First-principles data

| Crystal | Symmetry | Case | Method | Remark | Result | expt. |
|---|---|---|---|---|---|---|
| Cu2CoBaO4 | P4/mmm, tetragonal | - | DFT-r2SCAN | doubtful: the run may have ended in a false, metastable or unconverged electronic or spin state | net magnetization 0.27 μB/atom | - |
| AlGa3In2N6 | P3m1, trigonal | - | DFT-r2SCAN | - | atomic volume 12.6 Å³/atom | - |
| Sr3Sc2O6 | I4/mmm | +2.4% biaxial strain in the (001) plane | HSE06+BSE | - | binding energy of the lowest zero-momentum exciton 0.729 eV; refractive index n at 589 nm with electron-hole interaction 1.980 | - |
| TiTaN2 | Pmn21, orthorhombic | - | HSE12s+SOC | - | electronic DOS in a window of about ±0.2 eV centered on the Fermi energy 0.350 states/eV per atom | - |
| Zn2CuCa | R3m, rhombohedral | - | WC | - | formation energy per atom -0.20 eV atom⁻¹ | - |
| La2Br4ICl | Amm2, orthorhombic | under 1 GPa pressure | DFT-PBEsol | - | lowest ω_opt(Γ) (< 0 if imaginary) 53.72 1/cm; average electronic part of the relative permittivity 4.892; n_avg (long-wavelength limit, mean over directions) 2.212 | - |
| AlLiS2 | R-3m, rhombohedral | - | DFT-PBEsol | - | computed minimum vertical band gap 2.992 eV | - |
| Ga2InZn3Pd3Rh3 | Cmm2, orthorhombic | under 2 GPa pressure | rMS-RPBEl | - | electronic DOS in a window of about ±0.4 eV centered on the Fermi energy 0.333 states/eV per atom | - |
| L10 PtV | - | (001)-plane biaxial strain: +1% | DFT-r2SCAN | - | atomic volume 14.2 Å³/atom | unstrained PtV (P4/mmm): volume = 14.08 Å³/atom (diffraction) |
| KSeBiS | Cm, monoclinic | - | AM05 | - | formation energy per atom -0.68 eV atom⁻¹ | - |
| TaGe | I41md, tetragonal | - | DFT-r2SCAN | without LO-TO splitting | maximum zone-center phonon frequency (no LO-TO splitting) 256 1/cm | - |
| Ir4YSr | F-43m, cubic | - | DFT-PBEsol | - | bulk elastic modulus 192 GPa | - |